DFT results

Task: estimate the DFT (PBEsol) result for the (101) surface of Ta2Nb2Mn [I4/mmm] (12.4 Å film).
Answer: workfunction 3.54 eV

Q: What does DFT (r2SCAN) give for Cs2AgNbS4 [Fddd]?
A: The enthalpy of formation is -1.27 eV/atom.

Task: estimate the DFT (r2SCAN) result for a (11-20) slab of LaPtAs [P-6m2] (6.5 Å thick) (remark: doubtful).
Answer: workfunction 3.58 eV

Task: estimate the DFT (r2SCAN) result for Ga substituting for Al (8-fold site) in Pd5Al3 [Pbam] (1 in 12).
Answer: average DOS within approximately ±0.4 eV of the Fermi level 0.320 states/eV per atom

Q: What does r2SCAN+rVV10 give for Ti incorporated on the vanadium sublattice in Ca3VN3 [Cmcm] (site fraction 1/4)?
A: The net spin magnetization integrated over the cell is 1 μB and the largest on-site spin moment is 0.330 μB.

Task: estimate the HSE06+D3(BJ) result for hexagonal gallium telluride [P63/mmc].
Answer: calculated widest band gap in the vicinity of the Fermi level 0.909 eV and calculated occupied-unoccupied gap 0.909 eV
In the lab, GaTe (P63/mmc) shows a smallest direct gap of 1.45 eV (film, optical transmission).

Q: What does DFT (r2SCAN) give for a (10-10) slab of YPd2Si [P63/mmc] (3.7 Å thick)?
A: The workfunction is 3.53 eV.

Q: What does r2SCAN+SOC give for Nb incorporated on the Ta sublattice (15-fold site) in μ-phase Ta7Ni6 (site fraction 1/28) (remark: doubtful: it includes the strain energy of another functional's geometry)?
A: The ΔE_sub is 0.11 eV.

Task: estimate the EV93 result for a (100) slab of CaVAs2O8 [C2/m] (8.0 Å thick).
Answer: net magnetic moment μ 0.08 μB/atom

Q: What does DFT (r2SCAN) give for Tl incorporated on the In sublattice in TaRu2In [P4/mmm] (site fraction 1/8)?
A: The ΔE_sub is 1.32 eV.

Q: What does HISS give for a (010) slab of CdZn2Te3 [Imm2] (13.2 Å thick)?
A: The electron affinity χ is 3.42 eV.

Q: What does OFR2 give for Sr2AlGeAs [P21/m] (remark: doubtful: it includes the strain energy of another functional's geometry)?
A: The enthalpy of formation is -0.77 eV/atom.

Q: What does WC give for a (010) slab of MgHgS2 [Cm] (7.6 Å thick)?
A: The ionization energy is 5.77 eV.

Task: estimate the r2SCAN+SOC result for a (001) slab of La2Pd2Au3 [C2/m] (6.7 Å thick).
Answer: workfunction 4.62 eV

Task: estimate the DFT-LDA result for a neutral Pt antisite on the Co site in Co2Pt [I4/mmm] (27-atom simulation cell).
Answer: average DOS within approximately ±0.4 eV of the Fermi level 1.157 states/eV per atom, spin polarisation near the Fermi level -34.59 %, net spin magnetization integrated over the cell 31.2 μB and largest on-site spin moment 1.699 μB

Q: What does hybrid DFT (HSE06) give for Zn8S3Se3Te2 [P3m1]?
A: The calculated widest band gap in the vicinity of the Fermi level is 1.302 eV and the calculated occupied-unoccupied gap is 1.302 eV.

Q: What does hybrid DFT (HSE06) give for a neutral Zn antisite on the Te site in Y6ZnTe2 [P-62m] (27-atom cell, μ_i = μ_i(pure element)) (remark: doubtful: it includes the strain energy of another functional's geometry)?
A: The E_f is 2.75 eV.

Task: estimate the DFT (r2SCAN) result for a (11-20) slab of FeCo3Ni4 [R3m] (6.1 Å thick).
Answer: net magnetic moment μ 1.49 μB/atom

Task: estimate the SCAN+rVV10 result for Te incorporated on the Se sublattice (site 1 of 2) in a sheet of ZrSe2I2 (site fraction 1/12) (remark: doubtful).
Answer: ionization energy 6.04 eV

Q: What does DFT (r2SCAN) give for B4TeSe3S4 [P1]?
A: The harmonic mean of the directional hole effective masses is 0.856 m_e.

Task: estimate the DFT (PBEsol) result for Pd5AgAu2 [Cmmm].
Answer: bulk modulus 185 GPa

Task: estimate the DFT-LDA result for Y incorporated on the Ca sublattice in beta-CaB2H8 [P42/m] (site fraction 1/4).
Answer: net spin magnetization integrated over the cell 0.986 μB and largest on-site spin moment 0.324 μB

Q: What does DFT (PBEsol) give for a (11-20) slab of UCuGa [P63/mmc] (9.1 Å thick)?
A: The calculated bandgap is 0.00 eV.

Task: estimate the hybrid DFT (HSE06) result for a (10-10) slab of RhPt3 [R-3m] (7.9 Å thick) (remark: doubtful: it includes the strain energy of another functional's geometry).
Answer: specific surface energy 2.00 J/m²

Q: What does DFT (r2SCAN) give for Bi incorporated on the Te sublattice (6-fold site) in AgTeO3 [P21/m] (site fraction 1/8)?
A: The lattice parameter a is 5.526 angstrom, the b lattice parameter is 7.513 angstrom, the c-axis length is 6.899 angstrom, the ⟨d_NN⟩ (dopant site, 6-fold coordination) is 2.115 angstrom and the change in average atomic volume is 0.837 %.

Q: What does hybrid DFT (HSE06) give for a (110) slab of Ta3NbMo2 [P4/mmm] (9.1 Å thick)?
A: The workfunction is 4.69 eV.

Q: What does HSE06+SOC give for a neutral Na antisite on the Ir site in NaBaIrH6 [F-43m] (72-atom simulation cell)?
A: The net spin magnetization integrated over the cell is 1.966 μB and the largest orbital moment magnitude on any atom is 0.005 μB.

Task: estimate the vdW-DF-C09 result for the (001) surface of RhAg8 [I4/mmm] (4.1 Å film).
Answer: calculated bandgap 0.00 eV

Q: What does MS-PBEl give for Sb incorporated on the Si sublattice (12-fold site) in C49 titanium disilicide [Cmcm] (site fraction 1/36)?
A: The average DOS within approximately ±0.4 eV of the Fermi level is 0.295 states/eV per atom.

Q: What does HSEsol give for NbW2S3Te3 [Cm]?
A: The average DOS within approximately ±0.4 eV of the Fermi level is 0.253 states/eV per atom.

Q: What does rSCAN give for a neutral Mo-on-Ti antisite in TiMo2TaSi4 [Pmm2] (32-atom cell)?
A: The average DOS within approximately ±0.4 eV of the Fermi level is 0.480 states/eV per atom.

Task: estimate the hybrid DFT (HSE06) result for Po [Pm-3m].
Answer: average DOS within approximately ±0.2 eV of the Fermi level 0.523 states/eV per atom and Fermi velocity averaged over the Fermi surface 17.92 10⁵ m/s